First-principles data

Task: estimate the HSE06 hybrid DFT result for yttrium(III) sulfide (space group Fddd).
Answer: theoretical band gap 2.73 eV
When Y2S3 (monoclinic, P21/m) is measured, the band gap is 2.58 eV.

Task: estimate the SevenNet-l3i5 (machine-learned potential) result for ordered CoNiGe0.5Si0.5 (space group P4mm).
Answer: elastic constant C44 55.31 GPa and Poisson's ratio (Hill average) 0.390

Q: What does r2SCAN meta-GGA give for Ba2BiTaO6 (space group C2/m)?
A: The theoretical smallest direct gap is 2.884 eV.
Experimentally, Ba2BiTaO6 (R-3) has a band gap of 3.2 eV (film, 40 nm, optical absorption).

Q: What does HSE06 hybrid DFT give for PuRuB4 (space group Cmmm) ([010] axis strained uniaxially by +1%) (remark: not the ground state)?
A: The net magnetic moment is 0.84 μB/atom.

Task: estimate the r2SCAN meta-GGA result for Os9O10 (space group P-1).
Answer: density of states within about 0.4 eV of the Fermi level 0.584 states/eV per atom

Task: estimate the PET-MAD-S 1.6 (machine-learned potential) result for ordered Ga0.5Al0.5P (space group P3m1).
Answer: volume 20.4 Å³/atom

Q: What does CAM-B3LYP give for CsAgO (space group I4/mmm) (in the unit cell of CsAuO)?
A: The elastic constant C33 is 38.24 GPa, the elastic constant C44 is 5.66 GPa, the Poisson's ratio (Hill average) is 0.339, the longitudinal speed of sound in a polycrystal is 2.653 km/s, the transverse speed of sound in a polycrystal is 1.309 km/s and the elastic Debye temperature is 143.8 K.

Task: estimate the DFT-LDA result for GeBi2Sb2Se7 (space group P3m1).
Answer: volume 25.2 Å³/atom

Q: What does HSE06 hybrid DFT give for Hg3Be5S7Se (space group P3m1)?
A: The formation energy is -0.64 eV/atom.

Task: estimate the DFT (PBEsol) result for Ti5Ru6Al (space group Immm).
Answer: volume 14.0 Å³/atom

Task: estimate the HSE06 hybrid DFT result for rutile molybdenum dioxide.
Answer: density of states within about 0.2 eV of the Fermi level 0.081 states/eV per atom, spin polarisation near the Fermi level 100 % and largest spin moment on one atom 1.378 μB

Task: estimate the r2SCAN meta-GGA result for GaBSb2 (space group P-4m2).
Answer: volume 23.2 Å³/atom

Task: estimate the TASK result for LiTiPtGa (space group F-43m).
Answer: theoretical smallest direct gap 1.916 eV

Q: What does HSE06 hybrid DFT give for Ba2ZnBi2 (space group Cmc21) (in the unit cell of Ba2CdBi2)?
A: The theoretical smallest direct gap is 0.278 eV.

Task: estimate the HSEsol result for La2Ir3CuGa4 (space group P-4m2) (-1% biaxial strain parallel to (110)).
Answer: density of states within about 0.2 eV of the Fermi level 0.578 states/eV per atom and mean in-plane stress, positive in tension -0.385 GPa

Q: What does r2SCAN meta-GGA give for NiAs-type titanium monotelluride (space group P63/mmc)?
A: The formation energy is -0.69 eV/atom.

Task: estimate the DFT (PBEsol) result for Gd3SbO3 (space group C2/m) (at 20 GPa) (remark: not the ground state).
Answer: largest spin moment on one atom 6.793 μB

Q: What does SCAN+rVV10 give for ZrHf4Co (space group P4/mmm)?
A: The density of states within about 0.2 eV of the Fermi level is 1.067 states/eV per atom.

Q: What does LMBJ give for Zn2HgS2Te (space group I-4m2) (at 3 GPa)?
A: The mean electron effective mass is 0.20 m_e.

Task: estimate the MS1 result for HfGaS2 (space group R-3m).
Answer: density of states within about 0.2 eV of the Fermi level 0.438 states/eV per atom and mean Fermi velocity 5.641 10⁵ m/s

Task: estimate the PET-MAD-S 1.6+D3(BJ) (machine-learned potential) result for Sc2Bi2Sb2Te9 (space group Cm) (at 2 GPa).
Answer: volume 30.7 Å³/atom

Q: What does r2SCAN meta-GGA give for ordered Mg0.1Hg0.1Zn0.8Se0.6Te0.4 (space group C2)?
A: The volume is 26.0 Å³/atom.

Q: What does DFT (PBEsol) give for CdAuF5 (space group P-1)?
A: The bulk modulus is 23 GPa.

Task: estimate the HSE06 hybrid DFT result for ordered CuIn0.5Al0.5Se2 (space group Aem2).
Answer: theoretical band gap 0.70 eV

Q: What does MACE-MPA-0 (machine-learned potential) give for Li2LaRuO6 (space group Fm-3m) (remark: without LO-TO splitting)?
A: The highest zone-center phonon frequency is 790 cm-1.

Q: What does DFT-LDA give for Fe3Pd5 (space group P4/mmm)?
A: The density of states within about 0.2 eV of the Fermi level is 0.726 states/eV per atom, the spin polarisation near the Fermi level is -50.53 % and the largest spin moment on one atom is 2.936 μB.

Q: What does SCAN give for IrAl2 (space group Fm-3m)?
A: The density of states within about 0.2 eV of the Fermi level is 0.397 states/eV per atom and the mean Fermi velocity is 8.861 10⁵ m/s.

Task: estimate the WC result for Hf2PtNiSi2 (space group R3m).
Answer: hole mass (harmonic mean over directions) 0.687 m_e

Task: estimate the r2SCAN meta-GGA result for V2PtNi3 (space group P4/mmm) (in the unit cell of V2FeNi3).
Answer: density of states within about 0.2 eV of the Fermi level 1.008 states/eV per atom

Task: estimate the PBEsol+SOC result for CoPt2Pd2 (space group I4/mmm).
Answer: density of states within about 0.2 eV of the Fermi level 1.270 states/eV per atom, largest spin moment on one atom 1.901 μB and largest orbital moment on one atom, in size 0.058 μB

Q: What does AM05 give for W2Ir3Co3 (space group Pm) (remark: doubtful: it includes the strain energy of another functional's geometry)?
A: The formation energy is -0.24 eV/atom.

Task: estimate the HSE06 hybrid DFT result for W2CrMn (space group Fm-3m) (remark: doubtful: a missing or small moment may come from starting with too little spin, or none).
Answer: bulk modulus 313 GPa